First-principles data

Crystal	Space group	Theory	Result	measured
BiK	P2_1/c, no. 14	DFT-r2SCAN	theoretical electronic band gap 0.61 eV	-
BeLiAs	P4/nmm, no. 129	DFT-PBE	volume 14.5 Å³ per atom	volume = 14.57 Å³/atom (diffraction)